Calculated properties

When CaPdSiN (P4/nmm) is calculated with PBEsol+DMFT, the calculated band gap is 0.00 eV.
We ran SOGGA11-X on ordered GaP0.75As0.25 (P-43m, cubic) (same cell size and shape as Ga4P3Sb) and found that its calculated band gap is 3.45 eV. In the lab, GaP0.75As0.25 (alloy, F-43m) shows a band gap of 2.12 eV (300 K, indirect, single-crystal epitaxial film, optical measurement).
We ran GAM on HfGe3O8 (P2/m) and found that its calculated band gap is 1.36 eV.
When ordered LiMg0.5Zn0.5H3 (R3, rhombohedral) (under 12 GPa pressure) is calculated with r2SCANh, the calculated band gap is 4.24 eV.
When NbP2 (C2/m, monoclinic) ((001) biaxial strain, ε∥ = +1%, ε⊥ = 0) is calculated with HSE06, the calculated band gap is 0.00 eV.
We ran GW (G₀W₀@r2SCAN) on Cs4Zn4AsP3 (Imm2) and found that its calculated band gap is 1.15 eV.
We ran DD-r2SCANH on IBr (P21/c) (at 3 GPa) and found that its calculated band gap is 1.71 eV.
When Cu3TaS4 (P-43m, cubic) is calculated with PBEsol, the calculated band gap is 0.50 eV. In experiments on it, the band gap is 2.83 eV (powder, optical spectroscopy).
We ran HSE06 on PdSbAs (Pmn2_1, orthorhombic) and found that its calculated band gap is 0.00 eV.
When Sr2CrNbO6 (C2/m, monoclinic) (under 4 GPa pressure) is calculated with HSE06 (remark: not the ground state), the calculated band gap is 3.21 eV. As measured, Sr2CrNbO6 (Fm-3m) at ambient pressure has a band gap of 2.36 eV (diffuse reflectance).
When BeCd3Se2Te2 (Pmm2) (on the lattice of BeHg3Se2Te2) is calculated with HSE12s, the calculated band gap is 1.53 eV.
We ran PBEsol on TaIrRhZn (I-4m2, tetragonal) (uniaxial strain ∥ [001]: -0.75%) and found that its calculated band gap is 0.00 eV.